A neutral Nb vacancy in VTaNbC3 (P3m1) (24-atom cell, from the pure elements) was studied in DFT-PBEsol, where its E_f equals 4.89 eV.
a (110)-oriented NaCl-type BaTe surface (thickness t = 14.7 Å) was studied in HSEsol, where its calculated electronic band gap equals 1.95 eV.
Within DFT-PBEsol, Ge substituting for P in GaAlPSb (R3m) (1 in 7) is found to have a density of states within about 0.4 eV of the Fermi energy of 0.129 states/eV per atom.
AsSb6SiZr10 (No. 162) was studied in DFT-PBE (remark: doubtful: it includes the strain energy of another functional's geometry), where its ΔE_f equals -0.80 eV atom⁻¹.
A neutral As vacancy in AlAs (Cmc21) (under -1% of biaxial strain in the (10-10) plane, 32-atom cell) was studied in mBJ, where its net spin magnetic moment per cell equals 1 μ_B and its highest spin moment of any atom equals 0.054 μ_B.
Within DFT-PBE, SSe2Te2Zn5 (No. 8) is found to have an a-axis lattice constant of 13.72 Å, a b lattice parameter of 4.150 Å, a length of lattice vector c of 10.15 Å, a calculated density of 5.110 g cm⁻³, a mean NN distance of 2.475 Å and a β angle of the conventional unit cell of 119.7 °.
Neutral oxygen in an interstitial position in Ir-Rh-Pt compound IrRhPt6 (No. 187) (24 atoms per supercell) was studied in DFT-r2SCAN (remark: doubtful: the cells may differ in a second way, such as a distortion that only some of them made, so their differences needn't come from the stated change), where its largest displacement of a host atom equals 0.612 Å.
Within DFT-PBEsol, Ga substituting for Al (site 2 of 2) in In3Al2NAs4 (Cm) (1 in 6) (remark: doubtful) is found to have a substitution energy E_sub of 0.27 eV.
Within PBE+D3(BJ), S5Ta3Te (No. 8) is found to have a volume of 20.6 Å³/atom.
Within PBE+D3(BJ), bismuth substituting for copper in infinite-layer CaCuO2 (1 out of 8) (remark: doubtful: it includes the strain energy of another functional's geometry) is found to have a substitution energy E_sub of 0.50 eV.
Within BLYP, the yttrium platinum silicide YPt2Si2 (No. 129) is found to have a density of states within about 0.4 eV of the Fermi energy of 0.449 states/eV per atom.
A neutral tellurium vacancy (next to 6 Sb) in a sheet of GeSb2Te4 (28 atoms per supercell) was studied in HSE06@PBE (remark: doubtful: the step to a band edge, which was taken from another method's bands, may not hold here), where its calculated largest gap near E_F equals 0.382 eV and its calculated electronic gap between occupied and empty levels equals 0.382 eV.
Within DFT-PBE, PdTeSe (P3m1) is found to have a density of states within about 0.4 eV of the Fermi energy of 0.419 states/eV per atom.
Chlorine substituting for oxygen in copper oxide Cu2O (No. 67) (1-in-8 doping, with +2.4% equibiaxial strain parallel to (110)) was studied in DFT-PBE (remark: doubtful), where its substitution energy E_sub equals 2.72 eV.
The (11-20) surface of SnGeSTe (R3m) (4.1 Å film) was studied in HSE06@PBE, where its valence band maximum below the vacuum level equals 5.17 eV.
A neutral oxygen vacancy (next to 2 Sn and 1 Ti) in titanium tin oxide TiSnO4 (No. 31) (24 atoms per supercell) was studied in DFT-PBEsol, where its average outward breathing displacement of the defect's nearest neighbours equals -0.008 Å and its largest displacement of a host atom equals 0.185 Å.
Within DFT-PBE, a (10-10) slab of sodium lithium fluoride Na2LiF3 (No. 164) (thickness t = 11.0 Å) is found to have an electron affinity χ of 1.59 eV.
Within DFT-PBEsol, neutral aluminum on the gallium site (site 1 of 2) in gallium aluminum arsenide Ga2Al3As5 (No. 1) (30-atom simulation cell, with respect to the elemental phases) is found to have an E_f of -0.25 eV.
Within DFT-PBE, a neutral O interstitial in half-Heusler TiPtSn (F-43m) (24-atom cell, from the pure elements) is found to have an E_f of -0.45 eV.
In4NPAs2 (Cm) was studied in DFT-PBE, where its ΔE_f equals -0.05 eV atom⁻¹.
the Ir-Co compound IrCo (No. 12) was studied in MACE-MPA-0 (machine-learned potential) (remark: without LO-TO splitting), where its highest-frequency Γ mode without LO–TO splitting equals 204 cm^-1.
Within DFT-PBEsol, neutral silicon on the phosphorus site in cubic P2Si (supercell size: 24 atoms, chemical potential limit: P-rich) is found to have an E_f of 1.63 eV.
Within DFT-PBE, the copper indium aluminum oxide Cu3In2AlO6 (No. 12) is found to have an a-axis lattice constant of 15.00 Å, a b lattice parameter of 3.169 Å, a length of lattice vector c of 6.803 Å, a calculated density of 5.888 g cm⁻³, a mean NN distance of 1.919 Å and a β angle of the conventional unit cell of 108.6 °.
A freestanding sheet of Sb2Te3 (No. 166) (number of layers: 3) was studied in PBE+D4, where its calculated E_g (direct) equals 0.256 eV.
Within DFT-PBE, the magnesium zinc oxide MgZnO2 (No. 166) is found to have an a-axis lattice constant of 3.041 Å and a length of lattice vector c of 14.81 Å.
Phosphorus substituting for selenium (next to 3 Bi and 3 Sb) in BiSb3Se3Te3 (No. 8) (1 out of 9) was studied in PBE+D3(BJ) (remark: doubtful), where its net spin magnetic moment per cell equals 0.464 μ_B and its highest spin moment of any atom equals 0.021 μ_B.
Within DFT-PBE, the niobium rhenium silicide NbReSi (No. 189) is found to have an a-axis lattice constant of 6.873 Å, a length of lattice vector c of 3.309 Å, a calculated density of 11.30 g cm⁻³, a mean NN distance of 2.545 Å and a closest atom–atom distance of 2.430 Å. In the lab, NbReSi (P-62m) shows a = 6.719, c = 3.485 Å (hexagonal ZrNiAl-type, 300 K, powder XRD).
Within rVV10, a sheet of 2H-WTe2 (P63/mmc) (1 layer) is found to have a calculated E_g (direct) of 1.128 eV.
Within DFT-HSE06, zinc-blende SZn is found to have a calculated electronic band gap of 3.49 eV. In experiments on it, the band gap is 3.7 eV (sphalerite, 0 K).
The (11-20) surface of layered LiTiO2 (R-3m) (7.2 Å film) was studied in DFT-r2SCAN, where its density of states within about 0.2 eV of the Fermi energy equals 0.327 states/eV per atom.
Within DFT-HSE06, Pb3Sn2S5 (C2/m) is found to have a calculated E_g (direct) of 0.461 eV.
Within HSE06@PBE, the (11-20) surface of SnGeSSe (R3m) (4.0 Å film) is found to have an electron affinity χ of 3.55 eV.